Calculated properties

| Formula | Space group | Case | Theory | Result | lab value |
|---|---|---|---|---|---|
| orthorhombic SnHfPb$_{2}$O$_{6}$ | No. 25 | - | MACE-MPA-0 (machine-learned potential) | lowest optical phonon frequency at Γ (imaginary shown as negative) -62.02 cm⁻¹ | - |
| InGa3AlSb5 | R3m | +2% biaxial strain in the (0001) plane | DFT-PBE | out-of-plane strain ε$_{⊥}$ for the (0001) orientation -1.005 % | - |
| trigonal WTaS$_{2}$Se$_{2}$ | No. 156 | biaxially strained by +1% in the (0001) plane | DFT-PBEsol | computed E$_{gap}$ 0.00 eV | - |
| rock-salt ZrN | Fm-3m | - | SCAN | average volume per atom 12.0 Å3/atom | volume 11.99 Å³/atom (diffraction) |